{"formula": "Mg2YVO6", "sg": "Cmcm", "xc": "r²SCAN", "maximum local spin moment [μ_B]": 0.000}
{"formula": "CoAg2Si2O6", "sg": "Fdd2", "xc": "r²SCAN", "maximum local spin moment [μ_B]": 2.650}
{"formula": "CrCuS2", "sg": "R3m", "case": "under biaxial strain of +1% in the (0001) plane", "xc": "HSE", "maximum local spin moment [μ_B]": 3.068, "measured": "unstrained CrCuS2 (R3m): ordered moment 2.37 μB (for Cr, by neutron diffraction)"}
{"formula": "VSe", "sg": "Cmcm", "xc": "GGA-PBE", "maximum local spin moment [μ_B]": 2.697}
{"formula": "CaLaCoO4", "sg": "P212121", "xc": "PBE+U", "maximum local spin moment [μ_B]": 1.850}
{"formula": "LiV2O5", "sg": "Pnma", "xc": "HSEsol", "maximum local spin moment [μ_B]": 0.982}
{"formula": "VMo3Te8", "sg": "P-6m2", "case": "under biaxial strain of -3% in the (0001) plane", "xc": "LDA", "maximum local spin moment [μ_B]": 0.768}
{"formula": "spinel Cr2CdSe4", "sg": "Fd-3m", "case": "+2% [111] uniaxial strain, lateral dimensions fixed", "xc": "GGA-PBE", "maximum local spin moment [μ_B]": 3.025, "strain energy Es [meV atom⁻¹]": 2.940, "σ_uniaxial (tensile > 0) [GPa]": 2.127}
{"formula": "Fe11VY", "sg": "Imm2", "xc": "GGA-PBE", "maximum local spin moment [μ_B]": 2.410}
{"formula": "Hf2FeTlF11", "sg": "C2/m", "xc": "PBE+U", "maximum local spin moment [μ_B]": 3.810}
{"formula": "NiMnNaF6", "sg": "C2/c", "xc": "r²SCAN", "maximum local spin moment [μ_B]": 3.830}
{"formula": "Cs2Mn2Pb2O7", "sg": "P-3m1", "xc": "PBE+U", "maximum local spin moment [μ_B]": 3.210}
{"formula": "ilmenite-type NiMnO3", "xc": "HSE", "maximum local spin moment [μ_B]": 2.601, "measured": "ordered moment 2.2 μB (for Mn, neutron diffraction)"}
{"formula": "Fe4CaBaO7", "sg": "Cc", "xc": "PBE+U", "maximum local spin moment [μ_B]": 4.160}
{"formula": "MnRbCsF4", "sg": "Pna21", "xc": "r²SCAN", "maximum local spin moment [μ_B]": 4.550}
{"formula": "Cu2FeGeSe4", "sg": "I-42m", "xc": "r2SCAN+rVV10", "maximum local spin moment [μ_B]": 3.278}
{"formula": "NbCrPbCaO6", "sg": "F-43m", "case": "using the SrPbCrNbO6 cell parameters", "xc": "r²SCAN", "maximum local spin moment [μ_B]": 2.731}
{"formula": "SnRu4VNb8", "sg": "I4/mcm", "xc": "GGA-PBE", "maximum local spin moment [μ_B]": 0.000}
{"formula": "MnSe2O6", "sg": "P21/c", "xc": "WC", "maximum local spin moment [μ_B]": 2.614}
{"formula": "Co3Zr3Ge2Si", "sg": "P-6", "xc": "GGA-PBEsol", "remark": "doubtful", "maximum local spin moment [μ_B]": 0.172}
{"formula": "Ta2SnMnO8", "sg": "C2/m", "case": "AFM stacking of FM (001) layers", "xc": "GGA-PBEsol", "maximum local spin moment [μ_B]": 4.413, "total energy relative to the ferromagnetically initialized calculation [meV per Mn atom]": -1.80}
{"formula": "Sn4Nb6EuGe", "sg": "R-3m", "xc": "PBE+U", "maximum local spin moment [μ_B]": 6.690}
{"formula": "Fe2V2O3F9", "sg": "P1", "xc": "PBE+U", "maximum local spin moment [μ_B]": 4.290}
{"formula": "Ba3Co4Sn4", "sg": "I-43m", "xc": "GGA-PBE", "maximum local spin moment [μ_B]": 0.010}
{"formula": "InAuGd", "sg": "P-62m", "case": "under +3% shear between [11-20] and [0001]", "xc": "GGA-PBE", "maximum local spin moment [μ_B]": 6.788, "strain energy Es [meV atom⁻¹]": 3.395, "shearing stress (τ) [GPa]": 1.513}
{"formula": "MnSO4", "sg": "Cmcm", "case": "spins alternating (001) planes", "xc": "AM05", "maximum local spin moment [μ_B]": 4.526, "total energy relative to the ferromagnetically initialized calculation [meV per Mn atom]": -23.26, "measured": "MnSO4 (orthorhombic, Cmcm): ordered moment 4.8 μB (for Mn, 4.2 K)"}
{"formula": "Ni3Hf2Si4", "sg": "Cmce", "xc": "GGA-PBE", "maximum local spin moment [μ_B]": 0.000}
{"formula": "ReNi5O8", "sg": "Cm", "xc": "r²SCAN", "maximum local spin moment [μ_B]": 1.660}
{"formula": "NiLu3O6", "sg": "Cmc21", "xc": "r²SCAN", "maximum local spin moment [μ_B]": 1.880}
{"formula": "NiCl2", "sg": "C2/m", "xc": "rSCAN", "remark": "not the ground state", "maximum local spin moment [μ_B]": 1.566, "measured": "NiCl2 (R-3m): ordered moment 2.11 μB (for Ni)"}
{"formula": "ScBi2FeO6", "sg": "R3", "case": "+6.75% shear strain between [11-20] and [0001]", "xc": "LDA+U", "remark": "not the ground state", "maximum local spin moment [μ_B]": 4.067}
{"formula": "Cu4Cr2GdGe6", "sg": "Cmm2", "xc": "PBE+U", "maximum local spin moment [μ_B]": 6.920}